Calculated properties

- 2H-gallium(III) arsenide: GGA-PBEsol theoretical smallest direct gap 0.409 eV [expt.: GaAs (cubic, F-43m): band gap = 1.35 eV]
- CdZnTiSe$_4$ (I$\bar{4}$, no. 82), +3% biaxial strain in the (001) plane, other dimensions held: GGA-PBEsol theoretical smallest direct gap 1.327 eV
- Al$_4$NPAs$_2$ (R3m, no. 160): B3LYP theoretical smallest direct gap 0.858 eV
- ordered Ga$_{0.25}$Sc$_{0.75}$N (P$\bar{4}$3m, no. 215): GW (G₀W₀@PBE) theoretical smallest direct gap 3.012 eV
- GaN (gallium(III) nitride): HSE theoretical smallest direct gap 3.432 eV [expt.: band gap = 3.51 eV (wurtzite, 2 K)]
- Y2ScAlO6 (P4/mmm): HSE theoretical smallest direct gap 4.019 eV
- ordered Al$_{0.25}$Ga$_{0.75}$P (P$\bar{4}$3m, no. 215), +3% biaxial strain in the (001) plane: GGA-PBE theoretical smallest direct gap 1.344 eV
- HfSiC$_2$ (P6$_3$mc, no. 186): HSEsol theoretical smallest direct gap 1.743 eV
- zinc-blende cadmium(II) sulfide (F$\bar{4}$3m, no. 216): r²SCAN theoretical smallest direct gap 1.532 eV [expt.: band gap = 2.42 eV (sphalerite, 298 K)]
- ScGaO$_3$ (C2/m, no. 12): r²SCAN theoretical smallest direct gap 4.144 eV
- H (I4/mmm), -1.2% uniaxial strain along [001]: rev-vdW-DF2 theoretical smallest direct gap 9.544 eV [expt.: unstrained H2 (solid, P63/mmc): optical gap = 11.1 eV (solid hydrogen, absorption edge, approximate)]
- WMo$_3$S$_7$Se (P3m1, no. 156), -4.5% uniaxial strain along [1-100], other dimensions held: GFN1-xTB (tight binding) (remark: doubtful: it relaxed to a cell whose proportions differ from the given one's by over 8%) theoretical smallest direct gap 0.888 eV
- rutile GeO2 (P42/mnm), at 5 GPa: GGA-PBE theoretical smallest direct gap 1.483 eV [expt.: GeO2 (rutile, P42/mnm) at ambient pressure: band gap = 4.68 eV (10 K, optical absorption)]
- NaCuO (I4/mmm), +2% biaxial strain in the (001) plane: PBE0 theoretical smallest direct gap 3.521 eV
- Pt$_2$TlS$_3$ (P$\bar{3}$m1, no. 164), -0.75% biaxial strain in the (0001) plane: HSE06@PBE theoretical smallest direct gap 1.750 eV
- InAl$_3$Sb$_2$As$_2$ (Amm2, no. 38), on the lattice of GaAl3Sb2As2: PBE0 theoretical smallest direct gap 1.759 eV
- CaCo2O4 (Cmcm): r²SCAN theoretical smallest direct gap 0.880 eV
- SrSc$_2$HfO$_6$ (R32, no. 155): GGA-PBEsol theoretical smallest direct gap 2.889 eV
- BaCdPF (P4/nmm, no. 129), +4.5% biaxial strain in the (001) plane: GGA-PBE theoretical smallest direct gap 0.752 eV
- WN$_2$ (tungsten dinitride) (P6$_3$/mmc, no. 194): PBE0 theoretical smallest direct gap 2.855 eV
- AlN (aluminium nitride): GGA-PBE theoretical smallest direct gap 4.189 eV [expt.: band gap = 6.0 eV (hexagonal)]
- Al2SeS, sheet, on the lattice of Ga2SeS: HSE06@PBE theoretical smallest direct gap 3.475 eV
- CuAu-ordered Ga$_{0.5}$Al$_{0.5}$N (P$\bar{4}$m2, no. 115), -3% uniaxial strain along [001], other dimensions held: GW (G₀W₀@PBE) theoretical smallest direct gap 4.621 eV
- SnPtS$_4$ (C2/m, no. 12), +1% biaxial strain in the (100) plane: PBE+D3(BJ) theoretical smallest direct gap 1.225 eV